According to DFT-PBE, the (11-20) surface of Y3C2Br [P-3m1] (3.6 Å film) (remark: doubtful: it includes the strain energy of another functional's geometry) has a surface energy of 1.08 J m-2.
According to optB88-vdW, Cs4Sn3PbI12 [Im-3m] has a cell volume per atom of 50.7 Å³/atom.
At the PET-OMAD-S (machine-learned potential) level, TiTaC2 [P2/m] shows a ΔE_f of -0.89 eV/atom.
At the DFT-PBE level, the B_C defect in LiC [Immm] (1 in 16) shows a net spin magnetisation per cell of 1 μB and a maximum site-projected spin moment of 0.137 μB.
At the TPSS level, Li2ClBr [P4/mmm] shows a calculated minimum direct band gap of 5.692 eV.
According to PET-OMAD-S (machine-learned potential), RuCuAl4 [I422] has a lowest Γ-point phonon frequency excluding acoustic modes (imaginary reported as negative) of 142.1 cm-1.
According to vdW-DF-cx, a slab model of the (10-10) surface of Sr (about 11 Å thick) (remark: doubtful: the average over energy may be far from the value at the Fermi level itself, and can even change the other way) has a DOS within ~0.2 eV of E_F of 1.517 states/eV per atom.
At the MACE-MPA-0 (machine-learned potential) level, Sb substituting for Te (site 8 of 8) in WMo2SnTe8 [Pm] (1 in 16) (remark: doubtful: it includes the strain energy of another functional's geometry) shows a substitution energy of 0.77 eV.
According to DFT (LDA), a (001)-oriented surface of TiTa2N3 [I4/mmm] (19.5 Å film) has a work function φ of 3.32 eV.
At the PW91 level, a (110)-oriented surface of BNbO4 [I4_1/amd] (8.9 Å film) shows a calculated band gap of 2.54 eV.
According to DFT-PBE, FeCo3 [P2/m] has a calculated band gap of 0.00 eV.
At the DFT (r2SCAN) level, a (110)-oriented surface of CoNi4Al5 [P4/mmm] (6.0 Å film) shows a DOS within ~0.2 eV of E_F of 0.535 states/eV per atom.
At the PBE+rVV10L level, PbSeO3 [P21/m] shows an electron effective mass of 0.48 m₀.
At the DFT-PBE level, the (010) surface of MgLa6In [Cm] (3.8 Å film) shows a ⟨d_NN⟩ of 3.320 angstrom, a slab thickness between the outermost nuclei of 2.405 angstrom and a minimum nearest-neighbour distance of 3.239 angstrom.
At the hybrid DFT (HSE06) level, the Te_I defect (site 3 of 6) in 6H-PbI2 (1 in 24) shows a calculated largest E_g near the Fermi energy of 2.332 eV, a calculated occupied-unoccupied gap of 0.169 eV, a net spin magnetisation per cell of 1 μB and a maximum site-projected spin moment of 0.299 μB. Experimentally, undoped PbI2 (P-3m1) has a band gap of 2.5 eV (earlier measurements by other methods).
At the DFT-PBEsol level, the (11-20) surface of ZrTiN2 [P-6m2] (7.6 Å film) shows a ⟨d_NN⟩ of 2.066 angstrom, a slab thickness between the outermost nuclei of 6.191 angstrom and a minimum nearest-neighbour distance of 1.964 angstrom.
At the DFT-PBE level, a (110)-oriented surface of FeCoMnNi [P4mm] (8.2 Å film) shows a ⟨d_NN⟩ of 2.414 angstrom, a slab thickness between the outermost nuclei of 6.311 angstrom and a minimum nearest-neighbour distance of 2.322 angstrom.
At the DFT-PBEsol level, a (11-20)-oriented surface of NaYbS2 [R-3m] (7.7 Å film) (remark: 4f levels left out) shows a calculated minimum direct band gap of 2.527 eV.
According to DFT-PBEsol, the (11-20) surface of Ti2AlN [P63/mmc] (4.4 Å film) has a DOS within ~0.2 eV of E_F of 0.605 states/eV per atom.
According to vdW-DF-C09, a (11-20)-oriented surface of ScGaN2 [P3m1] (10.2 Å film) (remark: doubtful: it includes the strain energy of another functional's geometry) has a surface energy of 1.64 J m-2.
According to DFT-PBE, a neutral O vacancy (site 1 of 5) in TaNbO5 [Immm] (42-atom cell) (remark: doubtful: the moment doesn't fit the electron count, so bands are partly filled on this k-mesh) has a calculated largest E_g near the Fermi energy of 2.122 eV and a calculated occupied-unoccupied gap of 0.000 eV.
At the hybrid DFT (HSE06) level, a (001)-oriented surface of B1 AlN (12.2 Å film) shows an ionization potential (IP) of 5.56 eV. In experiments on AlN (P63mc), the ionisation energy is 9.5 eV (air-exposed epitaxial film, unchanged after sputter and anneal, synchrotron ARUPS).
According to DFT (r2SCAN), the (110) surface of rock-salt LiCl [Fm-3m] (5.4 Å film) has an electron affinity (EA) of 1.34 eV.
At the DFT (LDA) level, the Sc_Ti defect (site 1 of 2) in Ti4Si3Ge [Cmmm] (12.5% Sc) shows a DOS within ~0.4 eV of E_F of 0.611 states/eV per atom.
According to DFT-PBE, Pb3CdS4 [Pmmm] has a unit-cell parameter a of 4.140 angstrom, a lattice constant b of 5.926 angstrom and a c lattice constant of 8.331 angstrom.
According to MACE-MPA-0+D3(BJ) (machine-learned potential), SrCaOsH6 [F-43m] has a cell volume per atom of 11.2 Å³/atom.
At the HSE06@PBE level, K3GaP2 [C2/c] shows a calculated minimum direct band gap of 2.070 eV.
At the DFT-PBE level, a (001)-oriented surface of monteponite (CdO) (7.1 Å film) (remark: doubtful: it includes the strain energy of another functional's geometry) shows a surface energy of 0.45 J m-2. As measured, CdO (Fm-3m) has a mean surface energy of 0.5 J/m² (rough surface enthalpy from heat of dissolution of powder, heat of solution calorimetry).
At the DFT-PBE level, MgGeO3 [C2/m] (remark: doubtful) shows a harmonic average of the effective mass of holes over crystal directions of 1.313 m₀.
According to rev-vdW-DF2, the As_Se defect (site 6 of 7) in Pt5S3Se7 [P3m1] (1 in 21) has a unit-cell parameter a of 3.726 angstrom, a c lattice constant of 24.62 angstrom, an average of the 3 shortest interatomic distances from the doping site of 2.499 angstrom and a per-atom volume change ΔV/V_0 of -0.744 %.
At the DFT-PBE level, a (11-20)-oriented surface of MgZn3O4 [P3m1] (8.2 Å film) shows a calculated band gap of 1.66 eV. In the lab, MgZn3O4 (alloy, P63mc) shows a band gap of 3.83 eV (film, optical absorption).
According to PBE+D4, a (11-20)-oriented surface of In2PAs [R3m] (6.4 Å film) (remark: doubtful: it includes the strain energy of another functional's geometry) has a surface energy of 0.74 J m-2.